crystal & space group & case & theory & remark & result & expt. \\
\hline
tetragonal POBr & P4/nmm & - & OFR2 & doubtful: it includes the strain energy of another functional's geometry & ΔHf -0.54 eV/atom & - \\
tetragonal Fr2CuBr5 & P4/mmm & - & DFT-PBEsol & - & ΔHf -1.11 eV/atom & - \\
monoclinic Zr2CrMn2Fe & C2/m & - & DFT-PBEsol & doubtful & ΔHf -0.21 eV/atom & - \\
monoclinic Zr2NiS4 & Cm & - & DFT (r2SCAN) & - & volume 19.4 Å3/atom & - \\
SrAgZn2Si2 & P-3m1 & - & BEEF-vdW & - & volume 20.1 Å3/atom & - \\
hexagonal RhPd & P-6m2 & - & HSE12 & - & calculated bandgap 0.00 eV & - \\
cubic ordered RbCd0.5Zn0.5F3 & Fm-3m & - & CAM-B3LYP & - & bulk modulus 72 GPa & - \\
tetragonal TiRu5Si4 & P4/mmm & - & DFT (r2SCAN) & - & ΔHf -0.70 eV/atom & - \\
Ba2La4SO7 & R3m & - & DFT (r2SCAN) & - & ΔHf -3.27 eV/atom & - \\
orthorhombic YPt & Cmcm & - & AM05 & - & electronic DOS in a window of about ±0.2 eV centered on the Fermi energy 0.699 states/eV per atom; Fermi-surface average of vF 4.643 10⁵ m/s & - \\
alpha-AlF3 & R-3c & - & HLE17 & - & calculated bandgap 9.67 eV & band gap = 11.0 eV (approximate value) \\
rhombohedral AgRhS2 & R-3m & - & MS2 & doubtful: it includes the strain energy of another functional's geometry & ΔHf -0.36 eV/atom & - \\
monoclinic ordered In0.25Ga0.75P & Pm & at 6 GPa & hybrid DFT (HSE06) & - & calculated Eg^dir 2.005 eV & - \\
antiperovskite Na3TeH & - & - & GLLB-SC & - & calculated bandgap 5.35 eV & - \\
monoclinic AuPbCl3 & Pm & - & mBJ & doubtful & reciprocal of the direction-averaged inverse hole effective mass 3.637 m_e & - \\
cubic Ta3VPt4Al4 & P-43m & - & PET-OMat-S (machine-learned potential) & - & polycrystalline transverse sound velocity 2.489 km/s; ΘD (elastic) 315.3 K & - \\
tetragonal YZnGa2Al4 & P4/mmm & - & DFT (LDA) & - & electronic DOS in a window of about ±0.2 eV centered on the Fermi energy 0.452 states/eV per atom & - \\
rhombohedral ScAlO3 & R-3c & - & r2SCAN+D3(BJ)-ATM & - & effective mass of electrons 2.23 m_e & - \\
orthorhombic CsKPdCl4 & Pmmm & - & BEEF-vdW & - & calculated Eg^dir 1.457 eV & - \\
triclinic LiMg3Sc4Pt4 & P-1 & - & DFT (LDA) & doubtful: it includes the strain energy of another functional's geometry & ΔHf -0.87 eV/atom & - \\
orthorhombic Ti2ZnGe3 & Amm2 & - & TASK & - & calculated bandgap 0.00 eV & - \\
orthorhombic PdSbAs & Pmn2_1 & +0.8% biaxial strain in the (001) plane & DFT (r2SCAN) & - & lowest optical phonon frequency at Γ (imaginary shown as negative) 83.74 cm^-1 & - \\
SrPAs & Cmcm & - & PET-OMat-S (machine-learned potential) & without LO-TO splitting & maximum zone-center phonon frequency (no LO-TO splitting) 236 cm^-1 & - \\
Sr2AgZn & P4/mmm & - & SG4 & doubtful & Fermi-surface average of vF 4.401 10⁵ m/s & - \\
monoclinic Sc3Hf2ZrP6 & C2/m & - & MACE-MPA-0 (machine-learned potential) & - & volume 18.1 Å3/atom & - \\
trigonal WSSe & P-3m1 & -1.6% biaxial strain in the (0001) plane & GFN1-xTB (tight binding) & - & calculated Eg^dir 2.339 eV & WSSe (alloy, P63/mmc): optical gap = 1.77 eV (1 layer, micro-photoluminescence peak) \\
hexagonal WPt5 & P-62m & +3% uniaxial strain along [1-100] & DFT-PBEsol & - & lowest optical phonon frequency at Γ (imaginary shown as negative) 73.63 cm^-1 & - \\
tetragonal AgZnAsO4 & I-4 & - & DFT (r2SCAN) & doubtful: two programs disagree under PBEsol & shortest As nearest-neighbour distance 1.694 Å; maximum distance from As to its first-shell neighbors 1.694 Å & - \\
orthorhombic VWN & Imma & - & hybrid DFT (HSE06) & - & electronic DOS in a window of about ±0.2 eV centered on the Fermi energy 0.288 states/eV per atom & - \\
hexagonal diamond Si & - & - & TASK & - & calculated bandgap 0.88 eV & band gap = 1.2 eV (4-layer polytype, optical transmission) \\
orthorhombic K2CaH3F & Immm & +1% biaxial strain in the (001) plane & hybrid DFT (HSE06) & - & maximum distance from H to its first-shell neighbors 2.285 Å; εzz (z normal to the (001) plane) -0.542 % & - \\
Ir2CoAl3 & P4/mmm & - & DFT (r2SCAN) & without LO-TO splitting & maximum zone-center phonon frequency (no LO-TO splitting) 439 cm^-1 & - \\